First-principles data

Formula, Symmetry, Case, expt., Functional, Remark, Result
Ta₂VGe₆, C222, -, -, r2SCAN, -, electron-phonon coupling constant λ 0.715; electrons' mean free path at 300 K 3.720 nm
hcp elemental magnesium, -, -3.6% uniaxial strain along [11-20], unstrained Mg (P63/mmc): electron–phonon coupling constant = 0.35 (recommended thermodynamic lambda), PBEsol, -, electron-phonon coupling constant λ 0.236; electrons' mean free path at 300 K 26.70 nm
IrO₂ (iridium(IV) oxide), P4₂/mnm, +1% uniaxial strain along [100], -, PBEsol, -, electron-phonon coupling constant λ 0.155; electrons' mean free path at 300 K 16.31 nm
VWIrPt, Pmmm, on the lattice of VWIrNi, -, r2SCAN, -, electron-phonon coupling constant λ 0.308; electrons' mean free path at 300 K 12.28 nm
Hf₃TaCN₃, Immm, -, -, r2SCAN, -, electron-phonon coupling constant λ 1.088; electrons' mean free path at 300 K 3.750 nm
TaAg₂, Cmcm, -, -, r2SCAN, -, electron-phonon coupling constant λ 0.465; electrons' mean free path at 300 K 4.242 nm
NbVMo₂, F4̄3m, -, -, PBEsol, doubtful: two programs disagree under PBEsol, electron-phonon coupling constant λ 0.297
L12 ZrPt3, Pm-3m, -, -, PBEsol, -, electron-phonon coupling constant λ 0.061; electrons' mean free path at 300 K 99.81 nm
Nb3Sb, Pm-3n, -1.2% biaxial strain in the (110) plane, "unstrained Nb3Sb (Pm-3n): electron–phonon coupling constant = 0.3 (polycrystal, by McMillan's formula, McMillan equation)", r2SCAN, -, electron-phonon coupling constant λ 0.331; electrons' mean free path at 300 K 5.562 nm
Nb₂WVC₄, Cm, -, -, r2SCAN, -, electron-phonon coupling constant λ 0.750; electrons' mean free path at 300 K 2.052 nm
In₃NAsSb, P3m1, -0.5% uniaxial strain along [1-100], -, PBEsol, doubtful, electron-phonon coupling constant λ 0.428; electrons' mean free path at 300 K 5.780 nm
RhGa, Pm-3m, on the lattice of CoGa, -, r2SCAN, -, electron-phonon coupling constant λ 0.173; electrons' mean free path at 300 K 32.13 nm
NbTiSi4, Amm2, -, -, r2SCAN, -, electron-phonon coupling constant λ 0.463; electrons' mean free path at 300 K 5.482 nm
TiHf2NbC4, Pmm2, on the lattice of TiTa2NbC4, -, PBEsol, -, electron-phonon coupling constant λ 0.382; electrons' mean free path at 300 K 9.848 nm
orthorhombic NiGe, Pnma, -, -, PBEsol, -, electron-phonon coupling constant λ 0.205; electrons' mean free path at 300 K 13.68 nm
LaO (lanthanum monoxide), Fddd, -, "LaO (Fm-3m): electron–phonon coupling constant = 0.68 (polycrystal, by McMillan's formula, McMillan equation)", PBEsol, doubtful, electron-phonon coupling constant λ 0.188; electrons' mean free path at 300 K 9.322 nm